Compound & Space group & System & Functional & Remark & Result & experiment \\
\hline
intermetallic MnFe$_8$Pd$_2$Ni & Pmm2 & ε = +2.4% along [001], all other strain components zero & MACE-MPA-0 (machine-learned potential) & - & energy relative to the unstrained cell 3.594 meV/atom; uniaxial stress, positive in tension 3.773 GPa & - \\
B$_5$AlP$_5$As & P3m1 & -3% axial strain in the [11$\bar{2}$0] direction & r²SCAN & - & volume 13.0 Å³/atom & - \\
intermetallic RuAl$_3$ & P6$_3$/mmc & - & DFT-LDA & doubtful: it includes the strain energy of another functional's geometry & formation energy -0.51 eV/atom & - \\
InGa3AsSb3 & Amm2 & - & AM05 & - & calculated band gap 0.00 eV & - \\
potassium indium iodide (KInI$_3$) & R$\bar{3}$ & - & r²SCAN & - & density 3.966 g/cm³; mean distance to the nearest neighbour 3.118 Å; lattice constant a 8.669 Å; lattice constant c 20.64 Å; mean distance from the I site to its first shell of neighbours 2.957 Å & - \\
intermetallic CoFePdNi & P2/m & - & GGA-PBEsol & - & volume 11.9 Å³/atom & - \\
TaV$_2$ Laves phase & Fd$\bar{3}$m & - & GGA-PBEsol & - & formation energy -0.11 eV/atom & - \\
CaAc2O4 & I4/mmm & - & SevenNet-0 (machine-learned potential) & - & volume 17.4 Å³/atom & - \\
uranium silver germanide (UAg$_2$Ge$_2$) & I4/mmm & - & r²SCAN & - & formation energy -0.19 eV/atom & - \\
calcium gold phosphide (CaAu$_4$P$_2$) & Cmmm & - & r²SCAN & - & density 11.49 g/cm³; mean distance to the nearest neighbour 2.528 Å; lattice constant a 4.301 Å; lattice constant b 13.97 Å; lattice constant c 4.283 Å; mean distance from the Au site to its first shell of neighbours 2.850 Å & - \\
Zr8Fe2InGa5 & I4/mmm & - & r2SCAN+rVV10 & - & formation energy -0.39 eV/atom & - \\
hafnium zirconium molybdenum silicide (HfZrMo$_2$Si$_2$) & Pmn2$_1$ & - & GGA-PBEsol & - & elastic Debye temperature 457.0 K & - \\
intermetallic PtRh$_4$ & I4/m & - & GGA-PBEsol & - & formation energy -0.02 eV/atom & - \\
RbKAuP & P21/m & - & r²SCAN & - & mean electron effective mass 0.33 m_e & - \\
Tl$_2$GeSe$_3$ & P$\bar{1}$ & +1.5% biaxial strain in (001), no Poisson relaxation & HSE & - & calculated smallest direct gap 2.083 eV; hole mass (harmonic mean over directions) 0.678 m_e & unstrained Tl2GeSe3 (triclinic, P-1): band gap 1.7 eV \\
molybdenum nitride (MoN) & P6$_3$/mmc & - & AM05 & - & calculated band gap 0.00 eV & MoN (phase not stated): band gap 0 eV (a metal, no gap) \\
Zr$_2$Sn$_2$S$_5$Se$_3$ & P3m1 & P = 8 GPa & TPSSh & - & calculated smallest direct gap 1.581 eV & - \\
lanthanum gold silicide (La$_3$Au$_2$Si$_4$) & C2/m & - & r²SCAN & - & lattice constant a 11.42 Å; lattice constant b 4.287 Å; lattice constant c 8.515 Å; density 7.447 g/cm³; mean distance to the nearest neighbour 2.699 Å; β of the conventional cell 98.97 ° & - \\
intermetallic Ti$_3$Cu$_7$ & C2/m & at the lattice parameters of Ti$_3$Al$_7$ & GGA-PBEsol & - & mean distance to the nearest neighbour 2.712 Å; mean distance from the Cu site to its 12 nearest neighbours 2.805 Å & - \\
TaNbI$_6$Br$_2$ & C2 & +1.5% axial strain in the [010] direction & HSE06+D3 & - & calculated band gap 1.10 eV & - \\
osmium selenide (OsSe$_4$) & C2/m & - & SCAN & - & density of states within about 0.2 eV of the Fermi level 0.262 states/eV per atom & - \\
Cs$_2$PoI$_6$ & Fm$\bar{3}$m & under biaxial strain of +4.5% in the (110) plane & r²SCAN & - & volume 51.4 Å³/atom & unstrained Cs2PoI6 (Fm-3m): volume 45.52 Å³/atom (diffraction) \\
Na$_2$RbAsF$_6$ & Fm$\bar{3}$m & - & r²SCAN & - & calculated smallest direct gap 3.570 eV & - \\
lanthanum ruthenium indium boride (LaRu$_2$In$_2$B) & P4/mmm & - & PBEsol+DMFT & - & calculated band gap 0.00 eV & - \\